DFT results

With PBEsol, harmonic, on the crystal relaxed again in that, we obtain for CuCrO2 (R-3m) (remark: without LO-TO splitting) a highest optical phonon frequency at Γ of 686 cm⁻¹. Experimentally, it has a highest zone-centre phonon of 702.7 cm⁻¹ (3-layer polytype, powder, Raman).
Calculations on BaHgSe2 (Pmc21, No. 26) with vdW-DF3-opt2 yield a volume per atom of 31 A^3/atom. Experimentally, it has a volume of 30.76 Å³/atom (153 K, diffraction).
With B3LYP, we obtain for LiSn2As2 (R-3m, No. 166) a volume per atom of 26 A^3/atom.
With optB88-vdW, we obtain for hexagonal phosphorus pentoxide a unit-cell edge length a of 10.009 Å and a lattice constant c of 13.536 Å. When P4O10 (R3c) is measured, a = 10.31, c = 13.3 Å (metastable rhombohedral, hexagonal axes).
With vdW-DF3-opt2, we obtain for magnesite (MgCO3) (R-3c) a theoretical min. direct gap of 5.62 eV.
With revTPSS, we obtain for δ3-molybdenum mononitride a unit-cell edge length a of 5.699 Å and a lattice constant c of 5.668 Å. In experiments on it, a = 5.725, c = 5.608 Å (hexagonal, superstructure cell with doubled axes).
With GGA-PBE, we obtain for orthorhombic aluminum tungstate a bulk modulus B of 63 GPa.
Calculations on L21 Co2TiSn with PBE0 yield a spin moment per Co atom of 1.54 Bohr magnetons and a spin moment per Ti atom of 0.59 Bohr magnetons. Experimentally, it has an ordered moment of 1.03 μB (for Co, Moment per Co).
Calculations on beta-germanium disulfide with HSE (remark: it relaxed far from the starting structure) yield a theoretical min. direct gap of 3.52 eV.
Calculations on HfAu3 (Pmmn, No. 59) with r2SCAN+D4 yield a volume per atom of 18 A^3/atom.
With MACE-MPA-0 (a learned potential that was trained on PBE), at its own relaxed structure and not DFT's, we obtain for Zr2Ga (I4/mcm, No. 140) a formation energy of -0.5 eV atom⁻¹. In experiments on Zr2Ga (I4/mcm), the formation enthalpy is -160 kJ/mol (give or take 0.022, by direct synthesis calorimetry).
With BEEF-vdW, we obtain for PdCrO2 (R-3m, No. 166) an isotropic shear modulus of 64.1 GPa, an E (polycrystalline average) of 169 GPa, an aggregate Poisson's ratio of 0.321, an elastic stiffness c11 of 221 GPa, an elastic stiffness c12 of 85.1 GPa and an elastic stiffness c13 of 112 GPa.
With vdW-DF2, we obtain for CsGdZnTe3 (Cmcm, No. 63) a volume per atom of 40 A^3/atom. In the lab, it shows a volume of 35.98 Å³/atom (153 K, diffraction).
Calculations on B20 CoSi (P213) with rev-vdW-DF2 yield a formation energy of -0.6 eV atom⁻¹. Experiment gives it a formation enthalpy of -100 kJ/mol (298 K).
Calculations on titanium silicon carbide MAX phase with r2SCAN0 yield an elastic stiffness c33 of 417 GPa, an elastic stiffness c44 of 179 GPa and an elastic stiffness c66 of 158 GPa.
Calculations on monoclinic lanthanum vanadate with revPBE yield a formation energy of -2.9 eV atom⁻¹.